Crystal & Space group & System & Functional & Remark & Result & measured \\
\hline
Ga2SeS & P63mc & +1.5% biaxial strain in the (0001) plane, other dimensions held & PBE+D3(BJ) & doubtful & one-third of the trace of the high-frequency dielectric tensor 7.165; orientationally averaged refractive index in the long-wavelength limit 2.677 & unstrained Ga2SeS (alloy, P63/mmc): electronic permittivity 6.21 (single-oscillator fit of optical refractive index) \\
InAl2P3 & Pmm2, no. 25 & (010) plane strained biaxially by -2.4% & DFT-PBE & doubtful & one-third of the trace of the high-frequency dielectric tensor 8.934; orientationally averaged refractive index in the long-wavelength limit 2.989 & - \\
zinc-blende GeC & - & - & DFT-PBE & - & one-third of the trace of the high-frequency dielectric tensor 8.120; orientationally averaged refractive index in the long-wavelength limit 2.850; optical anisotropy Δn (ne − no) 0.000 & - \\
AlN & F-43m, no. 216 & +2% strain applied along the [001] axis & DFT-PBEsol & - & one-third of the trace of the high-frequency dielectric tensor 4.656; orientationally averaged refractive index in the long-wavelength limit 2.158; optical anisotropy Δn (ne − no) -0.004 & unstrained AlN (wurtzite, P63mc): refractive index 2.2 (300 K); unstrained AlN (zinc blende, F-43m): electronic permittivity 4.2 \\
YGaN2 & P3m1, no. 156 & (0001) plane strained biaxially by -1.2% & DFT-PBE & - & one-third of the trace of the high-frequency dielectric tensor 7.145 & - \\
NaCl-type MgSe & - & - & DFT-r2SCAN & - & one-third of the trace of the high-frequency dielectric tensor 5.759; orientationally averaged refractive index in the long-wavelength limit 2.400; optical anisotropy Δn (ne − no) 0.000 & electronic permittivity 5.95 (rock-salt), refractive index 2.48 (halite type, at 589 nm) \\
hexagonal La2O3 & P-3m1, no. 164 & (11-20) plane strained biaxially by -1.5% & DFT-r2SCAN & - & one-third of the trace of the high-frequency dielectric tensor 4.518; orientationally averaged refractive index in the long-wavelength limit 2.126 & unstrained La2O3 (P-3m1): electronic permittivity 4 (from refractive index squared), refractive index 2.03 (at 589 nm) \\
Mg3Ag2Se4 & P-43m & - & DFT-PBEsol & doubtful & one-third of the trace of the high-frequency dielectric tensor 7.901; orientationally averaged refractive index in the long-wavelength limit 2.811 & - \\
ordered Mg0.5Cd0.5Se & P3m1, no. 156 & - & DFT (LDA) & doubtful & one-third of the trace of the high-frequency dielectric tensor 6.044; orientationally averaged refractive index in the long-wavelength limit 2.458 & - \\
cubic perovskite SrTiO3 & - & external pressure of 2 GPa & DFT-PBEsol & - & one-third of the trace of the high-frequency dielectric tensor 6.360; wavenumber of the lowest-lying optical phonon at the Brillouin zone centre (negative if imaginary) -59.88 cm^-1 & SrTiO3 (perovskite, Pm-3m) at ambient pressure: electronic permittivity 5.2 \\
zinc-blende ZnSe & F-43m & -0.5% biaxial strain in the (001) plane & DFT-PBEsol & doubtful & one-third of the trace of the high-frequency dielectric tensor 7.461; orientationally averaged refractive index in the long-wavelength limit 2.732 & unstrained ZnSe (F-43m): refractive index 2.44 (in the infrared); unstrained ZnSe (cubic, F-43m): electronic permittivity 5.9 \\
GaN & - & (0001) plane strained biaxially by +1.5% & DFT (LDA) & - & one-third of the trace of the high-frequency dielectric tensor 5.918; orientationally averaged refractive index in the long-wavelength limit 2.433 & unstrained GaN (P63mc): electronic permittivity 5.2; unstrained GaN (wurtzite, P63mc): refractive index 2.35 (at 1000 nm) \\
SnSSe & P-3m1, no. 164 & -2.4% (0001) biaxial strain, out-of-plane dimension fixed & PBE+D3(BJ) & doubtful & one-third of the trace of the high-frequency dielectric tensor 10.46 & - \\
InScAl2N4 & P3m1, no. 156 & external pressure of 6 GPa & DFT (LDA) & - & one-third of the trace of the high-frequency dielectric tensor 5.816 & - \\
InGa3Se2S2 & P3m1, no. 156 & external pressure of 1.5 GPa & PBE+D3(BJ) & doubtful & one-third of the trace of the high-frequency dielectric tensor 7.713; orientationally averaged refractive index in the long-wavelength limit 2.777 & - \\
BaSnO3 & Cmmm, no. 65 & at the lattice parameters of PbSnO3 & DFT-PBE & doubtful & one-third of the trace of the high-frequency dielectric tensor 5.070; orientationally averaged refractive index in the long-wavelength limit 2.252 & unstrained BaSnO3 (cubic perovskite, Pm-3m): electronic permittivity 4.3 (single crystal, 300 K, spectroscopic ellipsometry), refractive index 2.09 (single crystal, at 600 nm) \\